Compound, Space group, Method, Volume per atom [Å³/atom], experiment
NaRhPbH6, F-43m, r²SCAN, 11.2, -
Nb2BN, R-3m, r²SCAN, 11.3, -
Li2MgSi, "P63mc, hexagonal", r²SCAN, 17.2, -
PtCd3, I4/mmm, r²SCAN, 18.5, -
IBrCl, "P-1, triclinic", rev-vdW-DF2, 34.2, -
Mg2IrH3, Fmmm, GGA-PBEsol, 11.0, -
Cs2RbLuF6, "Fm-3m, cubic", r2SCAN+rVV10, 21.4, -
KMnP, P4/nmm, r²SCAN, 22.8, volume 23.36 Å³/atom (diffraction)
InNb2O5, "Cmmm, orthorhombic", r²SCAN, 12.8, -
ZnBeSe2, "I-42d, tetragonal", HSE, 20.0, -
Sr2TaTcO6, Fm-3m, GGA-PBEsol, 12.6, -
Ca3SnN, Pnma, r2SCAN+rVV10, 23.9, -
NbIrB3, "Cmcm, orthorhombic", r²SCAN, 9.6, -
NaLa2Si2Te2, "R-3m, rhombohedral", r²SCAN, 28.5, -
YTe2S, "Cmcm, orthorhombic", r2SCAN+rVV10, 26.7, -
CsGa2SnGe3Te2, "Amm2, orthorhombic", GGA-PBEsol, 29.7, -